Measurements on unstrained KInP2S7 (C2) find a volume of 24.74 Å³/atom (diffraction). At the DFT-r2SCAN level, KInP2S7 (space group No. 5) (-1.5% (010) biaxial strain) shows a V/N of 25.0 Å^3/atom. At the MACE-MPA-0 (machine-learned potential) level, ordered K0.8Na0.2Cl (space group No. 166) shows a V/N of 30.7 Å^3/atom. According to SevenNet-0 (machine-learned potential), AlB4N5 (space group No. 160) has a V/N of 6.8 Å^3/atom. According to LAK, ordered AlP0.25As0.75 (space group No. 25) (+3% (001) biaxial strain) has a V/N of 23.5 Å^3/atom. At the AM05 level, InAgO (space group No. 123) shows a V/N of 17.1 Å^3/atom. At the PBE+D3(BJ) level, In2PAs (space group P3m1) shows a V/N of 26.9 Å^3/atom. At the DFT-r2SCAN level, ZrTi3Si4 (space group Pmmm) shows a V/N of 15.3 Å^3/atom. According to MACE-MPA-0 (machine-learned potential), SnPbZr2O6 (space group No. 123) has a V/N of 14.8 Å^3/atom.